Computed values

formula  space group  experiment  method  result
Cs<sub>2</sub>CdGeTe<sub>4</sub>  Fddd, orthorhombic  -  r2SCAN+rVV10  magnetization M 0.0 μB per atom
Tc<sub>2</sub>Ru<sub>3</sub>C  P-6m2, hexagonal  -  r2SCAN  incompressibility 342 GPa
silver indium diselenide (AgInSe<sub>2</sub>)  Pmc2<sub>1</sub>, orthorhombic  AgInSe2 (I-42d): volume 27.00 Å³/atom (diffraction)  r2SCAN+rVV10  average volume per atom 28 A^3/atom
Ir2MoO6  P42/mnm  -  r2SCAN+U  incompressibility 275 GPa
ordered RbGa<sub>0.5</sub>Al<sub>0.5</sub>Sn<sub>2</sub>  Cc, monoclinic  -  Boltzmann equation in r2SCAN  average relative linewidth ⟨Γ/ω⟩ at 300 K from the r2SCAN phonon Boltzmann equation 8.61 %
gallium vanadate (GaVO<sub>4</sub>)  C222<sub>1</sub>, orthorhombic  -  r2SCAN+D4  magnetization M 0.0 μB per atom
SrCa3Sb4S8F4  P1  -  r2SCAN+rVV10  shear modulus G 16 GPa; tensile modulus 40 GPa
Cd<sub>3</sub>In  Pm-3m, cubic  -  r2SCAN+rVV10  magnetization M 0.0 μB per atom
cubic spinel zinc gallate  -  -  HSE06  calculated direct gap E<sub>g</sub>^dir 4.61 eV; calculated E<sub>g</sub> (with SOC) 4.40 eV
BaBiO<sub>2</sub>I  Cmcm, orthorhombic  -  r2SCAN with the gap of HSE06, with independent particles  film extinction coefficient at 193 nm 1.44; thin-film refractive index (n) at λ = 193 nm 2.65
TaBP<sub>2</sub>O<sub>9</sub>  Cc, monoclinic  -  r2SCAN  magnetization M 0.0 μB per atom
arsenic(III) sulfide (As<sub>2</sub>S<sub>3</sub>)  C2, monoclinic  As2S3 (phase not stated): smallest direct gap 2.8 eV (single crystal, absorption)  HSE06  calculated direct gap E<sub>g</sub>^dir 2.27 eV